According to HSE06, Ca2SbCl in R-3m has a calculated lowest direct bandgap of 1.43 eV.

At the HSE06 level, Cs2HfCl6 in Fm-3m shows a calculated lowest direct bandgap of 5.53 eV. Experimentally, it has an optical gap of 5.6 eV (powder, photoluminescence excitation maximum of the intrinsic 375 nm emission).